compound; space group; functional; result; experimental value
YNi2Al; Pmmn; r2SCAN meta-GGA; "PDOS(EF) of yttrium 4d orbitals per eV per atom of Y 0.61; PDOS(EF) of nickel 3d orbitals per eV per atom of Ni 0.48; PDOS(EF) of aluminum 3p orbitals per eV per atom of Al 0.49"; -
C3H8AgN5S3; C2/c; r2SCAN+rVV10; volume per atom 11.8 Å³ per atom; volume 12.08 Å³/atom (100 K, diffraction)